Computed values

zincblende GaN (F-43m, cubic) was studied in PBEsol, where its volume equals 11.4 Å³ per atom. In experiments on GaN (P63mc), the volume is 11.52 Å³/atom (diffraction).

Within PBEsol, cubic I1 Li1 (Fm-3m, cubic) (-1% uniaxial strain parallel to [001]) is found to have a volume of 25.5 Å³ per atom. Measurements on unstrained I1 Li1 (Fm-3m) find a volume of 27.00 Å³/atom (diffraction).

Within PBE, ZnHgSe2 (P3m1) is found to have a volume of 27.0 Å³ per atom.

Within PBE, trigonal Ge1 Mg1 P2 (P3m1, trigonal) is found to have a volume of 23.1 Å³ per atom.

Within CHGNet 0.3.0 (machine-learned potential), tetragonal Al1 N2 Ti1 (P4/nmm, tetragonal) is found to have a volume of 9.1 Å³ per atom.

anatase TiO2 (I41/amd) (at 7.5 GPa) was studied in PBEsol, where its volume equals 10.9 Å³ per atom. As measured, TiO2 (I41/amd) at ambient pressure has a volume of 11.36 Å³/atom (diffraction).

tetragonal Al2 In1 N3 (I-4m2, tetragonal) was studied in PBEsol, where its volume equals 12.0 Å³ per atom.

Within PBEsol, zincblende ZnS (F-43m, cubic) (at 7.5 gigapascals) is found to have a volume of 17.7 Å³ per atom. In the lab, ZnS (F-43m) at ambient pressure shows a volume of 19.84 Å³/atom (diffraction).

Within PET-OMat-S (machine-learned potential), face-centered cubic Au (-2% (001) biaxial strain) is found to have a volume of 17.9 Å³ per atom. Experimentally, unstrained Au (Fm-3m) has a volume of 16.88 Å³/atom (293 K, diffraction).

Within PBEsol, antifluorite Rb2Te (Fm-3m, cubic) is found to have a volume of 50.0 Å³ per atom.

Within PBEsol, tetragonal C1 N1 Zr2 (P4/mmm, tetragonal) is found to have a volume of 12.3 Å³ per atom.

Within PBE, B2 PdCu (Pm-3m) is found to have a volume of 13.7 Å³ per atom. In the lab, it shows a volume of 13.34 Å³/atom (diffraction).

rocksalt ZrC (Fm-3m, cubic) was studied in PBE, where its volume equals 13.1 Å³ per atom. In experiments on ZrC (Fm-3m), the volume is 12.98 Å³/atom (298 K, diffraction).

Within MEAM (force field), w-AlN (+1.2% (0001) biaxial strain) is found to have a volume of 10.6 Å³ per atom. Experimentally, unstrained AlN (P63mc) has a volume of 10.43 Å³/atom (diffraction).

Within LDA, AuCu3-type YIn3 (Pm-3m, cubic) is found to have a volume of 22.8 Å³ per atom. When it is measured, the volume is 24.33 Å³/atom (diffraction).

Within r2SCAN+D4, sphalerite-type CdTe (-0.5% (110) biaxial strain) is found to have a volume of 34.6 Å³ per atom. Experimentally, unstrained CdTe (F-43m) has a volume of 34.01 Å³/atom (diffraction).

zincblende InP (F-43m, cubic) (-1% (001) biaxial strain) was studied in Vashishta (force field), where its volume equals 25.0 Å³ per atom. In the lab, unstrained InP (F-43m) shows a volume of 25.27 Å³/atom (diffraction).

hexagonal La1 Pd2 (P6/mmm, hexagonal) was studied in r2SCAN+SOC, where its volume equals 22.6 Å³ per atom.

perovskite BaSnO3 (at 20 gigapascals) was studied in PBEsol, where its volume equals 12.7 Å³ per atom. Experiment gives BaSnO3 (Pm-3m) at ambient pressure a volume of 13.87 Å³/atom (diffraction).

Within LDA, thortveitite (Sc2Si2O7) (C2/m) is found to have a volume of 11.2 Å³ per atom. Measurements on it find a volume of 11.47 Å³/atom (diffraction).

Within PBEsol, antifluorite K2Se is found to have a volume of 36.4 Å³ per atom. In the lab, K2Se (Fm-3m) shows a volume of 37.69 Å³/atom (diffraction).

trigonal Ag1 S2 Ti1 (P-3m1, trigonal) was studied in PBEsol, where its volume equals 16.7 Å³ per atom.

TaTi2C2N (P-3m1) was studied in PBEsol, where its volume equals 10.1 Å³ per atom.

cubic BaF2 (Fm-3m, cubic) was studied in r²SCAN, where its volume equals 19.9 Å³ per atom. Measurements on it find a volume of 19.86 Å³/atom (diffraction).